DFT results

| Crystal | Space group | System | Theory | Remark | Result | experimental value |
|---|---|---|---|---|---|---|
| NaAlSi | P4/nmm | - | DFT-PBEsol | - | density of states within about 0.2 eV of the Fermi level 0.141 states/eV per atom | - |
| NiPd$_{5}$Ge$_{2}$Si | Pm | - | WC | - | density of states within about 0.2 eV of the Fermi level 0.246 states/eV per atom | - |
| RuCo3Si4 | R3 | +3% shear strain between [0001] and [1-100] | DFT-PBEsol | - | density of states within about 0.2 eV of the Fermi level 0.602 states/eV per atom; spin polarisation near the Fermi level -35.12 %; largest spin moment on one atom 0.247 μB; energy relative to the unstrained cell 3.481 meV/atom; shear stress 3.323 GPa | - |
| Ta2Te5 | I4/mmm | - | DFT-r2SCAN | - | density of states within about 0.2 eV of the Fermi level 0.617 states/eV per atom | - |
| IrV$_{3}$O$_{6}$ | R3m | ε$_{biax}$ = -1.5% in the (0001) plane | DFT-PBE | - | density of states within about 0.2 eV of the Fermi level 0.602 states/eV per atom; energy relative to the unstrained cell 4.747 meV/atom; mean in-plane stress, positive in tension -2.372 GPa | - |
| V$_{2}$SSe$_{2}$ | P-3m1 | at a pressure of 2 GPa | PBE+D3(BJ) | doubtful | density of states within about 0.2 eV of the Fermi level 0.674 states/eV per atom; spin polarisation near the Fermi level 21.06 % | - |
| Li$_{2}$Zn | P6/mmm | - | WC | - | density of states within about 0.2 eV of the Fermi level 0.435 states/eV per atom | - |
| LaMnSi | P4/nmm | - | DFT-PBEsol | - | density of states within about 0.2 eV of the Fermi level 0.809 states/eV per atom; spin polarisation near the Fermi level -66.09 %; largest spin moment on one atom 1.828 μB | ordered moment = 3.27 μB (powder, for Mn, 1.4 K, neutron diffraction) |
| ordered Ga$_{0.5}$In$_{0.5}$As | P4/mmm | - | DFT-PBE | - | density of states within about 0.2 eV of the Fermi level 0.403 states/eV per atom; mean Fermi velocity 8.434 10⁵ m/s | - |
| AuSbTe$_{2}$ | R3m | -1.5% biaxial strain parallel to (0001), zero out-of-plane strain | DFT-PBE | - | density of states within about 0.2 eV of the Fermi level 0.583 states/eV per atom; mean Fermi velocity 8.510 10⁵ m/s; mean in-plane stress, positive in tension -1.767 GPa | - |
| TaWMo$_{2}$N$_{4}$ | P3m1 | - | r2SCAN+rVV10 | - | density of states within about 0.2 eV of the Fermi level 0.678 states/eV per atom | - |
| C15 CaNi$_{2}$ | Fd-3m | +2.4% biaxial strain parallel to (001), zero out-of-plane strain | DFT (LDA) | - | density of states within about 0.2 eV of the Fermi level 0.958 states/eV per atom; energy relative to the unstrained cell 12.83 meV/atom; mean in-plane stress, positive in tension 5.681 GPa | - |
| AuCuSn2 | Pnnm | +1.5% biaxial strain in the (100) plane | DFT-PBE | - | density of states within about 0.2 eV of the Fermi level 0.345 states/eV per atom; energy relative to the unstrained cell 3.899 meV/atom; mean in-plane stress, positive in tension 2.040 GPa | - |
| Ta6GeSi | Pm-3 | +1% biaxial strain in the (110) plane | DFT-r2SCAN | - | density of states within about 0.2 eV of the Fermi level 0.963 states/eV per atom | - |
| rock-salt GaAs | Fm-3m | - | DFT-r2SCAN | - | density of states within about 0.2 eV of the Fermi level 0.529 states/eV per atom; mean Fermi velocity 9.379 10⁵ m/s; energy relative to the zinc blende structure 418.6 meV/atom | - |
| TaMoSe$_{2}$Te$_{2}$ | P-6m2 | +2.4% axial strain in the [1-100] direction | optB88-vdW | - | density of states within about 0.2 eV of the Fermi level 0.587 states/eV per atom; energy relative to the unstrained cell 5.137 meV/atom; uniaxial stress, positive in tension 2.709 GPa | - |
| alpha-MoB2 | P6/mmm | - | DFT-PBEsol | - | density of states within about 0.2 eV of the Fermi level 0.482 states/eV per atom; mean Fermi velocity 6.590 10⁵ m/s | - |
| ordered Sn$_{0.25}$Ge$_{0.75}$ | P3m1 | - | rev-vdW-DF2 | - | density of states within about 0.2 eV of the Fermi level 0.095 states/eV per atom | - |
| CuBiTeSe | Pmc21 | +3% biaxial strain in the (100) plane, other dimensions held | DFT-PBE | doubtful | density of states within about 0.2 eV of the Fermi level 0.072 states/eV per atom | - |
| VW$_{3}$ | Cmmm | - | DFT-PBEsol | - | density of states within about 0.2 eV of the Fermi level 0.480 states/eV per atom; mean Fermi velocity 6.226 10⁵ m/s; shear modulus (Hill average) 127.8 GPa; Young's modulus (Hill average) 334.4 GPa; Poisson's ratio (Hill average) 0.308; longitudinal speed of sound in a polycrystal 5.263 km/s | - |
| ordered CdS$_{0.8}$Te$_{0.2}$ | R-3m | - | DFT-PBEsol | - | density of states within about 0.2 eV of the Fermi level 0.137 states/eV per atom | - |
| tantalum monophosphide (TaP) | P-6m2 | - | DFT-PBEsol | - | density of states within about 0.2 eV of the Fermi level 0.146 states/eV per atom | - |
| Fe$_{2}$CoNi$_{2}$ | R-3m | - | DFT (LDA) | - | density of states within about 0.2 eV of the Fermi level 1.414 states/eV per atom; spin polarisation near the Fermi level -23.47 %; largest spin moment on one atom 2.196 μB | - |
| bcc nickel | - | - | r2SCAN+rVV10 | - | density of states within about 0.2 eV of the Fermi level 1.104 states/eV per atom; mean Fermi velocity 3.865 10⁵ m/s; spin polarisation near the Fermi level -71.79 %; largest spin moment on one atom 0.623 μB; energy relative to the fcc structure 112.2 meV/atom | Ni (Fm-3m): ordered moment = 0.62 μB (for Ni, neutron scattering) |
| Pt$_{2}$PdNiGe$_{4}$ | Pm | at a pressure of 1.5 GPa | DFT-PBE | - | density of states within about 0.2 eV of the Fermi level 0.304 states/eV per atom | - |
| MnFeGe$_{4}$ | I422 | - | DFT-PBE | - | density of states within about 0.2 eV of the Fermi level 0.524 states/eV per atom; spin polarisation near the Fermi level -22.51 %; largest spin moment on one atom 1.360 μB | - |
| AgPdAl$_{2}$ | Fm-3m | - | DFT-PBE | - | density of states within about 0.2 eV of the Fermi level 0.211 states/eV per atom; mean Fermi velocity 12.46 10⁵ m/s; shear modulus (Hill average) 35.38 GPa; Young's modulus (Hill average) 97.10 GPa; elastic constant C11 144.1 GPa; elastic constant C12 117.9 GPa | - |
| cubic Pt$_{3}$Al | - | - | DFT-PBEsol | - | density of states within about 0.2 eV of the Fermi level 0.656 states/eV per atom; mean Fermi velocity 3.850 10⁵ m/s; shear modulus (Hill average) 107.9 GPa; Young's modulus (Hill average) 283.6 GPa; elastic constant C11 362.6 GPa; elastic constant C12 200.8 GPa | - |
| ZrTaC$_{2}$ | R-3m | - | DFT-PBEsol | - | density of states within about 0.2 eV of the Fermi level 0.283 states/eV per atom; mean Fermi velocity 7.274 10⁵ m/s | - |
| GeSi$_{2}$C$_{2}$ | R3m | +1.6% biaxial strain parallel to (0001), zero out-of-plane strain | DFT-PBEsol | - | density of states within about 0.2 eV of the Fermi level 0.124 states/eV per atom; energy relative to the unstrained cell 6.651 meV/atom; mean in-plane stress, positive in tension 5.277 GPa | - |
| Nb2CAs MAX phase | P63/mmc | - | LDA (VWN) | - | density of states within about 0.2 eV of the Fermi level 0.355 states/eV per atom | - |
| Ir$_{6}$PbGe | P-6m2 | - | optB88-vdW | doubtful | density of states within about 0.2 eV of the Fermi level 0.631 states/eV per atom | - |